{"formula": "BaMn2N2", "sg": "I4/mmm", "xc": "HSE06 hybrid DFT", "calculated lowest direct bandgap [eV]": 1.34}
{"formula": "LiLa3HfTiO9", "sg": "P1", "xc": "HSE06 hybrid DFT", "calculated lowest direct bandgap [eV]": 5.25, "bandgap calculated with spin–orbit coupling (SOC) [eV]": 5.21}
{"formula": "Ga3WN5", "sg": "P21", "xc": "r2SCAN meta-GGA", "calculated lowest direct bandgap [eV]": 2.68}
{"formula": "Bi2O3", "sg": "R-3", "xc": "r2SCAN meta-GGA", "calculated lowest direct bandgap [eV]": 3.02, "expt.": "Bi2O3 (β, tetragonal, P-421c): band gap = 2.58 eV"}
{"formula": "Cd2AlSbSe2", "sg": "R3m", "xc": "HSE06 hybrid DFT", "calculated lowest direct bandgap [eV]": 1.09}
{"formula": "RhSF", "sg": "C2/m", "xc": "HSE06 hybrid DFT", "calculated lowest direct bandgap [eV]": 2.15}
{"formula": "Ga2Sn2O5", "sg": "P2_1/c", "xc": "r2SCAN meta-GGA", "calculated lowest direct bandgap [eV]": 0.77}
{"formula": "ordered Mg0.5Zn0.5O", "sg": "Pmc2_1", "xc": "HSE06 hybrid DFT", "calculated lowest direct bandgap [eV]": 3.86, "expt.": "Mg0.5Zn0.5O (alloy, P63mc): band gap = 4.5 eV (film)"}
{"formula": "CuFeO2", "sg": "Pc", "xc": "r2SCAN+U", "calculated lowest direct bandgap [eV]": 1.12}
{"formula": "K2NaScAl2V8Si14O46", "sg": "P1", "xc": "r2SCAN+U+rVV10", "calculated lowest direct bandgap [eV]": 0.86}
{"formula": "Rh2O3", "sg": "R-3c", "xc": "HSE06 hybrid DFT", "calculated lowest direct bandgap [eV]": 2.71, "expt.": "Rh2O3 (III, Pbca): band gap = 1.2 eV"}
{"formula": "kappa-Al2O3", "case": "treated as non-magnetic", "xc": "r2SCAN meta-GGA", "calculated lowest direct bandgap [eV]": 5.99, "expt.": "Al2O3 (sapphire, R-3c): band gap = 9.0 eV"}
{"formula": "Sr5As2S2", "sg": "P2_1/c", "xc": "r2SCAN+rVV10", "calculated lowest direct bandgap [eV]": 1.94}
{"formula": "NaAg2Fe5S9", "sg": "P21", "xc": "HSE06 hybrid DFT", "calculated lowest direct bandgap [eV]": 1.43}
{"formula": "BaTe2", "sg": "I4/mcm", "xc": "r2SCAN meta-GGA", "calculated lowest direct bandgap [eV]": 1.53}
{"formula": "TcO2", "sg": "P4_2/mnm", "xc": "HSE06 hybrid DFT", "calculated lowest direct bandgap [eV]": 0.98}